DFT results

[optB88-vdW] trigonal Rb2AgRhH6 in P-3m1, ε_biax = -3% in the (0001) plane: calculated band gap = 2.6 eV
[EAM (force field)] Ta2Al in P63/mmc (remark: without LO-TO splitting): highest zone-center phonon frequency = 280 cm⁻¹
[DFT (PBEsol)] rhombohedral BaCu2Sn in R-3m: resistivity at 300 K = 32 μΩ cm
[r2SCAN meta-GGA] monoclinic PbCl2 in P2_1/m, ε_biax = +1% in the (100) plane: volume = 30 Å³ per atom [experiment: unstrained PbCl2 (Pnma): volume 25.91 Å³/atom (diffraction)]
[DFT (PBEsol)] MoCo4 in I4/m: lowest optical phonon at the zone centre (negative if imaginary) = 186.2 cm⁻¹
[MACE-MPA-0 (machine-learned potential)] Ba2AuO2Cl in R-3m, -1% biaxial strain in the (11-20) plane: energy relative to the unstrained cell = 0.960 meV/atom, mean in-plane stress, positive in tension = -0.565 GPa
[SevenNet-0 (machine-learned potential)] tetragonal In2Pd3Zn in P4/mmm: shear modulus (Hill average) = 16.78 GPa, Young's modulus (Hill average) = 48.19 GPa, elastic constant C11 = 128.8 GPa, elastic constant C12 = 119.2 GPa, elastic constant C13 = 123.6 GPa, elastic constant C33 = 151.2 GPa
[v2-sregTM] trigonal LiCdSBr in P3m1 (remark: doubtful): hole mass (harmonic mean over directions) = 0.480 m_e
[PET-MAD-S 1.6 (machine-learned potential)] orthorhombic Al2NP in Pmn2_1, ε_biax = +2% in the (001) plane: volume = 15 Å³ per atom
[DFT-LDA] monoclinic CaBi2S2O2 in Cm: formation energy = -1.3 eV per atom
[r2SCAN meta-GGA] trigonal Cu2In2Sn in P-3m1, cell parameters taken from Rh2In2Sn: mean distance to the nearest neighbour = 2.698 Å, mean distance from the Cu site to its 11 nearest neighbours = 2.869 Å
[r2SCAN meta-GGA] cubic Bi2Ir in Fm-3m (remark: without LO-TO splitting): highest zone-center phonon frequency = 118 cm⁻¹